Calculated properties

GaAl3N3As (11-20) (space group P3m1), 8.2 Å film
functional: r2SCAN+D3(BJ)-ATM
calculated direct band gap: 0.606 eV

Ag2AlBSe4 (space group I-4)
functional: PBEsol
calculated direct band gap: 1.281 eV

SrScAgSSe2 (110) (space group Cmcm), 11.5 Å film
functional: HSE06
calculated direct band gap: 2.428 eV

Ga3Al2As2Sb3 (space group I-4m2)
functional: PBEsol
calculated direct band gap: 0.171 eV

AuHS (space group Aem2)
functional: HSE12
calculated direct band gap: 3.441 eV

Ba2SnTe3 (space group C2/c), (001) surface, 13.6 Å film
functional: HSE06
calculated direct band gap: 2.240 eV

SrPdF6 (11-20) (space group R-3m), 3.6 Å film
functional: optB88-vdW
calculated direct band gap: 2.320 eV

TlPS3 (110) (space group Immm), 15.4 Å film
functional: HSE06
calculated direct band gap: 2.939 eV

InAlS3 (space group C2/m), sheet, 1 layer
functional: HISS+SOC
calculated direct band gap: 3.410 eV

VRuRhZn (space group F-43m)
functional: HSE06
remark: doubtful
calculated direct band gap: 0.340 eV

hexagonal diamond silicon (space group P6_3/mmc)
functional: r²SCAN
calculated direct band gap: 1.363 eV
observed: Si (Fd-3m): smallest direct gap 3.37 eV (298 K)

CsLiPbSe2 (space group C2/m), (001) surface, 9.8 Å film
functional: HSE03+SOC
calculated direct band gap: 1.877 eV

NaLaSe2 (11-20) (space group R-3m), 13.0 Å film
functional: sX-LDA
calculated direct band gap: 2.269 eV

WMoS3Se (space group Cm), isolated sheet, 1 layer
functional: r2SCAN+D3(BJ)-ATM
calculated direct band gap: 1.747 eV

BiSO3F (010) (space group P2_1/m), 3.5 Å film
functional: HSE06
calculated direct band gap: 3.239 eV

MgCdSSe (space group Pm), (010) surface, 18.7 Å film
functional: HSE06
calculated direct band gap: 2.897 eV

CdZn2O3 (100) (space group I-4m2), 5.0 Å film
functional: HSE06
calculated direct band gap: 2.202 eV

SrSiAs2O8, slab model of the (100) surface, about 12 Å thick (on the ordered crystal's own axes)
functional: HISS
calculated direct band gap: 0.215 eV

BaV2O6 (space group P21/c), (010) surface, 5.3 Å film
functional: HSE06
calculated direct band gap: 4.354 eV

lithium azide (LiN3) (space group C2/m), (010) surface, 11.5 Å film
functional: HSE06
calculated direct band gap: 5.153 eV

SiBiTe3 (space group R-3), isolated sheet, 1 layer
functional: sX-LDA
calculated direct band gap: 2.077 eV
observed: bulk SiBiTe3 (R-3): band gap 0.25 eV (infrared absorption edge)

PbSn4S5 (100) (space group I4), 9.1 Å film
functional: AM05
calculated direct band gap: 1.193 eV

Ga2SeS (space group Pm)
functional: rVV10
calculated direct band gap: 0.703 eV

YTeBr (space group Pmmn), isolated sheet, 1 layer
functional: r2SCAN+rVV10
calculated direct band gap: 1.930 eV

Ge3Si (010) (space group Pmc2_1), 6.9 Å film, hydrogen-capped
functional: PBEsol
calculated direct band gap: 0.978 eV

MgSi2O5 (001) (space group Cmcm), 19.2 Å film
functional: HSE12s
calculated direct band gap: 5.708 eV

AgInP2Se6 (space group P-31c)
functional: mBEEF
calculated direct band gap: 1.319 eV

SbTeBr (space group P3m1)
functional: HSE06+D3(BJ)
calculated direct band gap: 1.250 eV
orientationally averaged effective hole mass (harmonic average): 0.808 mₑ

Ag2Sn3Se8 (110) (space group C2/m), 13.0 Å film
functional: N12
calculated direct band gap: 0.601 eV

HfTiTe4 (110) (space group Imma), 11.0 Å film
functional: r²SCAN
remark: doubtful: the gap is so narrow that the bands may be crossed or inverted
calculated direct band gap: 0.092 eV

CsAuS (100) (space group Cmcm), 10.4 Å film
functional: HSE06
calculated direct band gap: 2.674 eV

Ni2SeS3 (space group P-3m1), isolated sheet, 1 layer
functional: MS1
calculated direct band gap: 1.156 eV